First-principles data

Calculations on PtPdTe4 [P21/c] (+2.4% uniaxial strain along [001]) with PBEsol yield an atomic volume of 23.9 Å³ per atom.
With PBE, we obtain for tetragonal BaPbZr2O6 [P4/mmm] ((001)-plane biaxial strain: +0.5%) (remark: doubtful) a hole conductivity effective mass (directional harmonic mean) of 1.633 m_0.
Calculations on hexagonal Be3InPAs2 [P-6m2] with PBE yield a ρ of 4.412 g/cm³, an average nearest-neighbour interatomic distance of 2.310 Å, a lattice constant a of 3.663 Å, a c-axis lattice parameter of 10.45 Å and a d_avg (Be site to first-shell neighbours) of 2.223 Å.
With r2SCAN, we obtain for monoclinic NaHTeO4 [P21/c] an atomic volume of 13.4 Å³ per atom.
Calculations on BaTiO3 [Amm2] (+2.4% biaxial strain in the (001) plane, other dimensions held) with LDA yield a conduction-band effective mass of 0.85 m_0. Measurements on BaTiO3 (P4mm) find an electron mass of 6.5 m_e (n-type).
Calculations on rhombohedral BiSb3Se2Te4 [R3m] ((0001)-plane biaxial strain: +2%) with PET-MAD-S 1.6+D3(BJ) (machine-learned potential) yield an atomic volume of 31.8 Å³ per atom.
With LDA+U, we obtain for pyrochlore In2Mn2O7 (in the ferromagnetic phase) a net spin moment of 0.55 Bohr magnetons per atom.
With rigid-ion Morse (force field), we obtain for TiSiO4 [F-43m] a compression modulus of 109 GPa.
Calculations on CsMnI3 [P63/mmc] (+3% biaxial strain in the (0001) plane) with MACE-MPA-0 (machine-learned potential) yield an elastic strain energy of 5.936 meV atom⁻¹ and a half-trace of the in-plane stress tensor (compression negative) of 0.697 GPa.
Calculations on BaSrTi2O6 [Fm-3m] with r²SCANh (remark: doubtful: it includes the strain energy of another functional's geometry) yield an E − E(Amm2 ordering) of 12.33 meV atom⁻¹.
With PBEsol, we obtain for rhombohedral ordered Cd0.5Zn0.5Se0.5Te0.5 [R3m] (with the lattice vectors of PbZnSeTe) an average DOS within approximately ±0.2 eV of the Fermi level of 0.381 states/eV per atom and a ⟨vF⟩ of 4.181 10⁵ m/s.
Calculations on rhombohedral CoNi2Cu2 [R3m] ((0001)-plane biaxial strain: -0.75%) with r2SCAN yield an average DOS within approximately ±0.2 eV of the Fermi level of 0.786 states/eV per atom, a spin polarization near EF of -59.36 %, a largest local magnetic moment (spin contribution) of 1.985 μB, an elastic strain energy of 1.692 meV atom⁻¹ and a half-trace of the in-plane stress tensor (compression negative) of -3.383 GPa.
With PBEsol, we obtain for Cu2SnS3 [Cm] (Cm order) a ρ of 4.818 g/cm³, an average nearest-neighbour interatomic distance of 2.290 Å, a lattice constant a of 6.616 Å, a lattice constant b of 11.44 Å, a c-axis lattice parameter of 6.596 Å and an interaxial angle β in the conventional cell of 109.3 deg. Experimentally, Cu2SnS3 (cubic, F-43m) has a density of 4.69 g/cm³ (X-ray density).
With LDA, we obtain for 1T-HfSe2 [P-3m1] (shear strain of +4.5% between the [11-20] and [0001] directions) (remark: doubtful: the gap is so narrow that the bands may be crossed or inverted) a computed minimum vertical band gap of 1.165 eV. Experimentally, unstrained HfSe2 (1T, P-3m1) has a smallest direct gap of 2.02 eV (reflectivity).
With r²SCAN+D3(BJ), we obtain for trigonal SnAsBr [P3m1] a formation energy from the elements of -0.32 eV/atom.
Calculations on hexagonal ordered AlSe0.5S0.5 [P-6m2] ((0001)-plane biaxial strain: +2.25%) with revPBE+D3(BJ) yield a computed E_gap of 0.96 eV.
With PW91, we obtain for orthorhombic ordered Hf0.25Zr0.25Ti0.5N [Cmme] (remark: doubtful: it includes the strain energy of another functional's geometry) a formation energy from the elements of -1.75 eV/atom.
With LDA, we obtain for trigonal ScGe2SbS5 [P3m1] a hole conductivity effective mass (directional harmonic mean) of 0.488 m_0.
Calculations on a 2D sheet of ordered AlTe0.25Se0.5S0.25 with WC (remark: doubtful) yield a VBM depth below vacuum of 5.49 eV.
Calculations on IrRh2Sn [I4/mmm] (+3.6% uniaxial strain along [001]) with PBEsol yield an atomic volume of 15.3 Å³ per atom.
With PBEsol, we obtain for trigonal Ti2Co2NiSi4 [P3m1] ((11-20)-plane biaxial strain: +1.5%) an atomic volume of 13.9 Å³ per atom.
Calculations on a sheet of SnS2 with LDA yield a conduction-band effective mass of 0.36 m_0.
With PBEsol, we obtain for rhombohedral Ga5AlP2As4 [R3] (at 6 GPa) a volumetric strain of -6.663 %.
Calculations on cubic Ba [Im-3m] with optB88-vdW yield an atomic volume of 61.6 Å³ per atom. Measurements on it find a volume of 63.44 Å³/atom (300 K, diffraction).
Calculations on monoclinic CrFeB8 [P2/m] ((001)-plane biaxial strain: -2.4%) with PBEsol yield an elastic strain energy of 17.54 meV atom⁻¹ and a half-trace of the in-plane stress tensor (compression negative) of -16.34 GPa.
Calculations on orthorhombic ordered PbHf0.5Ti0.5O3 [Amm2] with revPBE yield a computed E_gap of 2.34 eV.
With PBE+D3(BJ), we obtain for LiBiO3 [R-3c] an atomic volume of 12.3 Å³ per atom.
With SevenNet-0 (machine-learned potential), we obtain for a 2D sheet of VS2 a mean 2D Young's modulus of 63.87 N/m.
Calculations on rhombohedral KNbSe3 [R3m] with SevenNet-0 (machine-learned potential) (remark: without LO-TO splitting) yield an ω_max(Γ) of 264 cm^-1.
Calculations on monoclinic ordered PtGe0.25Si0.75 [Pm] (uniaxial [010] strain of -0.5%) with PBEsol yield a lattice constant a of 5.640 Å, a lattice constant b of 3.605 Å, a c-axis lattice parameter of 5.982 Å, a ρ of 12.80 g/cm³, an average nearest-neighbour interatomic distance of 2.432 Å and a shortest Pt–X distance (X in the first shell) of 2.410 Å.
Calculations on chalcopyrite CuAlS2 [I-42d] (-1% uniaxial strain along [001]) with PBE yield a lattice constant a of 5.369 Å, a c-axis lattice parameter of 10.46 Å, a ρ of 3.405 g/cm³, an average nearest-neighbour interatomic distance of 2.294 Å, a shortest Al–X distance (X in the first shell) of 2.282 Å and a distance from Al to its farthest first-shell neighbor of 2.282 Å. As measured, unstrained CuAlS2 (I-42d) has a = 5.323 Å. As measured, unstrained CuAlS2 (chalcopyrite, I-42d) has a density of 3.47 g/cm³.
With PBE, we obtain for chalcopyrite AgGaTe2 an atomic volume of 31.6 Å³ per atom. Experimentally, AgGaTe2 (I-42d) has a volume of 29.51 Å³/atom (diffraction).